DFT-r2SCAN gives MnFe2Al (F-43m, cubic) (remark: not the ground state) a magnetic moment of 2.02 μB per atom. Experiment gives MnFe2Al (Fm-3m) a saturation moment per atom of 0.395 μB (magnetization).